Calculations on Ta6Cr2MoCo3 in Immm with SevenNet-l3i5 (machine-learned potential) yield a volume of 14.9 Å³ per atom.
With LDA, we obtain for ordered Ga0.75Al0.25As0.5Sb0.5 in Pmm2, no. 25 a volume of 25.0 Å³ per atom.
Calculations on GaGe2Sb in I-42d, no. 122 (external pressure of 1.5 GPa) with PBEsol yield a volume of 25.2 Å³ per atom.
Calculations on Ba2Bi3 in Immm, no. 71 ((001) in-plane biaxial strain of +2%) with r2SCAN yield a volume of 40.6 Å³ per atom. In experiments on unstrained Ba2Bi3 (Immm), the volume is 38.43 Å³/atom (293 K, diffraction).